Cd3BeO4 (Pmn2_1), pH: 7; a Pourbaix diagram (r²SCAN, with tabulated energies of ions and oxides); Pourbaix decomposition energy at pH 7 and 1.23 V 0.26 eV/atom; fraction of non-O, non-H atoms dissolved or released as gas at pH 7 and 1.23 V 75 %; V(O-containing solid products)/V(parent) at pH 7, E = 1.23 V 0.1
Sc3Os2Tl (P4/mmm), pH: 7; a Pourbaix diagram (r²SCAN, with tabulated energies of ions and oxides); Pourbaix decomposition energy at pH 7 and 1.23 V 5.70 eV/atom; fraction of non-O, non-H atoms dissolved or released as gas at pH 7 and 1.23 V 33 %; V(O-containing solid products)/V(parent) at pH 7, E = 1.23 V 1.1
YTa2N4 (Cmcm), pH: 7; a Pourbaix diagram (r²SCAN, with tabulated energies of ions and oxides); Pourbaix decomposition energy at pH 7 and 1.23 V 3.39 eV/atom; fraction of non-O, non-H atoms dissolved or released as gas at pH 7 and 1.23 V 57 %; V(O-containing solid products)/V(parent) at pH 7, E = 1.23 V 1.4
γ-TiCu (P4/nmm), pH: 7; a Pourbaix diagram (r²SCAN, with tabulated energies of ions and oxides); Pourbaix decomposition energy at pH 7 and 1.23 V 5.14 eV/atom; fraction of non-O, non-H atoms dissolved or released as gas at pH 7 and 1.23 V 0.00 %; V(O-containing solid products)/V(parent) at pH 7, E = 1.23 V 1.9
Fe5Co (Cmmm), pH: 7; a Pourbaix diagram (r²SCAN, with tabulated energies of ions and oxides); Pourbaix decomposition energy at pH 7 and 1.23 V 3.58 eV/atom; fraction of non-O, non-H atoms dissolved or released as gas at pH 7 and 1.23 V 0.00 %; V(O-containing solid products)/V(parent) at pH 7, E = 1.23 V 2.2
SrZn2O3 (Immm), pH: 7; a Pourbaix diagram (r²SCAN, with tabulated energies of ions and oxides); Pourbaix decomposition energy at pH 7 and 1.23 V 0.42 eV/atom; fraction of non-O, non-H atoms dissolved or released as gas at pH 7 and 1.23 V 100 %; V(O-containing solid products)/V(parent) at pH 7, E = 1.23 V 0.0
Nb8Rh (I4/mmm), pH: 7; a Pourbaix diagram (r²SCAN, with tabulated energies of ions and oxides); Pourbaix decomposition energy at pH 7 and 1.23 V 8.23 eV/atom; fraction of non-O, non-H atoms dissolved or released as gas at pH 7 and 1.23 V 0.00 %; V(O-containing solid products)/V(parent) at pH 7, E = 1.23 V 2.4